Task: estimate the GW (G0W0@PBE) result for h-boron nitride (uniaxial strain ε = -2.4% along [0001]).
Answer: calculated bandgap energy 4.79 eV
In the lab, unstrained BN (hexagonal, P63/mmc) shows a band gap of 6.4 eV (approximate).

Task: estimate the DFT (PBE) result for zinc-blende indium monophosphide (uniaxial strain ε = -0.5% along [110]).
Answer: volume 26.8 Å³/atom
When unstrained InP (F-43m) is measured, the volume is 25.03 Å³/atom (diffraction).

Q: What does DFT (PBEsol) give for orthorhombic lead zirconate titanate 50/50 [Pmm2] (ε_biax = +0.8% in the (001) plane) (remark: doubtful)?
A: The CBM effective mass is 0.99 m₀.

Q: What does PET-OMat-S (machine-learned potential) give for hcp aluminium [P6₃/mmc]?
A: The volume is 16.5 Å³/atom.
In experiments on Al (Fm-3m), the volume is 16.41 Å³/atom (diffraction).

Q: What does r2SCAN meta-GGA give for orthorhombic ordered Hf₀.₇₅Zr₀.₂₅O₂ [Cmmm]?
A: The a is 7.139 angstrom, the lattice parameter b is 10.10 angstrom, the length of lattice vector c is 3.570 angstrom, the crystal density is 9.742 g cm⁻³, the avg. NN distance rNN is 2.180 angstrom and the minimum first-shell distance around Zr is 2.195 angstrom.

Task: estimate the r2SCAN meta-GGA result for wurtzite zinc monoxide (uniaxial strain ε = +1.2% along [0001]).
Answer: volume 11.9 Å³/atom
In the lab, unstrained ZnO (P63mc) shows a volume of 11.90 Å³/atom (293 K, diffraction).

Task: estimate the MACE-MPA-0 (machine-learned potential) result for HfTiSiGe [Pm] (-1% biaxial strain in the (001) plane).
Answer: volume 16.4 Å³/atom

Q: What does DFT (PBE) give for cubic trinickel aluminide [Pm3̄m] (keeping the Ni₃Sb lattice)?
A: The net magnetic moment μ is 0.19 μB/atom.
Experiment gives unstrained Ni3Al (Pm-3m) a net moment of 0.0563 μB/atom (at a low temperature).

Task: estimate the DFT (PBE) result for rhombohedral LiSbS₃ [R3c].
Answer: calculated bandgap energy 0.51 eV

Task: estimate the PET-MAD-S 1.6 (machine-learned potential) result for MgZnSi [P-6m2] (remark: doubtful: it relaxed to a cell whose proportions differ from the given one's by over 8%).
Answer: elastic stiffness constant C44 3.74 GPa

Task: estimate the DFT (PBEsol) result for CsSnBrI₂ perovskite [P4/mmm].
Answer: elastic stiffness constant C44 5.02 GPa, Poisson's ratio (Voigt–Reuss–Hill average) 0.302, longitudinal sound velocity vl (polycrystalline) 2.652 km/s, S-wave velocity of the polycrystalline material 1.413 km/s and elastic Debye temperature θD 133.4 K

Task: estimate the DFT (PBEsol) result for YPt5 [P6/mmm] (on the lattice of YRh5).
Answer: calculated bandgap energy 0.00 eV